Computed values

Q: What does optB88-vdW give for rhombohedral aluminum fluoride?
A: The theoretical lowest direct bandgap is 7.943 eV.
Measurements on AlF3 (R-3c) find a band gap of 11.0 eV (approximate value).

Task: estimate the PBE0 result for zinc-blende GaSb (F-43m).
Answer: theoretical lowest direct bandgap 0.930 eV
Experiment gives it a band gap of 0.67 eV.

Q: What does r2SCAN+rVV10 give for Ba2ZrTiO6 (P4mm) (-3.6% biaxial strain in the (001) plane, other dimensions held)?
A: The theoretical lowest direct bandgap is 2.613 eV.

Task: estimate the GFN1-xTB (tight binding) result for tetragonal GeN8Si5 (I-4) (+3% (110) biaxial strain, out-of-plane dimension fixed).
Answer: theoretical lowest direct bandgap 4.080 eV